Simulation summary

DFT-PBEsol gives orthorhombic gallium bismuth selenide (GaBiSe4) (space group Cmmm) (remark: without LO-TO splitting) a highest zone-center phonon of 192 cm-1.
DFT-r2SCAN predicts that tetragonal tantalum titanium niobium silicide (TaTiNb4Si4) (space group P4/m) (+0.5% isotropic strain within the (001) plane) has a volume of 16 Å³/atom.
HSE12 gives orthorhombic Ta-Nb-Mo compound Ta4NbMo2 (space group Cmmm) a computed band gap of 0.0 eV.
PET-OMAD-S (machine-learned potential) predicts that tetragonal Mg-Au-Al-Ga compound Mg2Au2AlGa (space group P-4m2) has a volume of 20 Å³/atom.
DFT-HSE06 gives orthorhombic francium rubidium bromide (FrRb3Br4) (space group Cmmm) a computed band gap of 5.2 eV.
DFT-r2SCAN gives tetragonal InCuSiS4 (space group I-4) (+1% isotropic strain within the (001) plane) a volume of 22 Å³/atom.
DFT-HSE06 gives full-Heusler Ru2TiGe a formation energy of -1.0 eV/atom.
r2SCAN+D3(BJ) predicts that monoclinic SiGeS2Se2 (space group P2_1) has a formation energy of -0.5 eV/atom.
PET-MAD-S 1.6+D3(BJ) (machine-learned potential) predicts that cubic barium radium fluoride (BaRa3F8) (space group Pm-3m) has a volume of 22 Å³/atom.
PET-OMAD-S (machine-learned potential) predicts that rhombohedral Ga5P2As2Sb (space group R3m) (-0.5% isotropic strain within the (10-10) plane) has a volume of 23 Å³/atom.
DFT-PBEsol gives cubic Ir-Rh compound Ir7Rh (space group Fm-3m) a volume of 14 Å³/atom.
DFT-r2SCAN predicts that NbN (space group Pm-3m) (on the lattice of NbO) has a computed band gap of 0.0 eV. Measurements on unstrained NbN (Fm-3m) find a band gap of 0 eV (a metal, no gap).
DFT-r2SCAN gives c-boron nitride ((110) biaxial strain, ε_∥ = +2.4%, ε_⊥ = 0) a computed smallest direct gap of 8.881 eV. Experimentally, BN (hexagonal layered, P63/mmc) has a smallest direct gap of 6.36 eV (film, 300 K, photocurrent excitation spectroscopy).
DFT-PBEsol predicts that Heusler-type trimanganese silicide (uniaxial strain ∥ [001]: -3.6%) (remark: doubtful) has a density of 7.511 g/cm³, a mean distance to the nearest neighbour of 2.403 Å, a shortest distance from Si to its first shell of neighbours of 2.403 Å, a longest distance from Si to its first shell of neighbours of 2.403 Å and a mean transverse strain of 1.358 %. Experimentally, unstrained Mn3Si (cubic, Fm-3m) has a density of 6.6 g/cm³.
DFT-HSE06 gives NiSnP (space group F-43m) a density of states within about 0.2 eV of the Fermi level of 0.451 states/eV per atom and a mean Fermi velocity of 7.092 10⁵ m/s.
r2SCAN+SOC gives GaAl2BSb4 (space group R3m) a density of states within about 0.2 eV of the Fermi level of 0.026 states/eV per atom.